Task: estimate the r²SCAN, from the optical spectrum result for Zr₆Pb₂O (space group No. 128).
Answer: plasma energy of the free electrons 2.27 eV

Q: What does r²SCAN, from the optical spectrum give for La₂CoSn₄ (space group No. 38)?
A: The plasma energy of the free electrons is 2.08 eV.

Q: What does PBEsol, from the optical spectrum give for Ca₂InN (space group No. 63) (wavelength: 633, thickness: 10)?
A: The plasma energy of the free electrons is 2.87 eV.

Task: estimate the r²SCAN, from the optical spectrum result for Pd₃B (space group No. 12).
Answer: plasma energy of the free electrons 6.07 eV

Task: estimate the r²SCAN+rVV10, from the optical spectrum result for CaPdIn (space group No. 62).
Answer: plasma energy of the free electrons 4.38 eV

Q: What does r²SCAN, from the optical spectrum give for TmTaOs₂ (space group No. 123)?
A: The plasma energy of the free electrons is 3.70 eV.

Task: estimate the r²SCAN, from the optical spectrum result for Ca4Cd3Pb (space group I4/mmm).
Answer: plasma energy of the free electrons 4.03 eV

Task: estimate the r²SCAN+rVV10, from the optical spectrum result for Zr₂Se (space group No. 58).
Answer: plasma energy of the free electrons 2.19 eV

Task: estimate the r²SCAN+rVV10, from the optical spectrum result for Nb₂Mn₃Al (space group No. 194).
Answer: plasma energy of the free electrons 1.79 eV

Q: What does r²SCAN+rVV10, from the optical spectrum give for α-Ti₂Se?
A: The plasma energy of the free electrons is 2.15 eV.

Q: What does r²SCAN, from the optical spectrum give for MoNiP (space group No. 189)?
A: The plasma energy of the free electrons is 2.63 eV.

Experiment gives PdCrO2 (R-3m) a plasma energy of 4.34 eV (single crystal, in the basal plane, 295 K, spectroscopic ellipsometry).
Task: estimate the r²SCAN, from the optical spectrum result for PdCrO2 (space group R-3m).
Answer: plasma energy of the free electrons 3.53 eV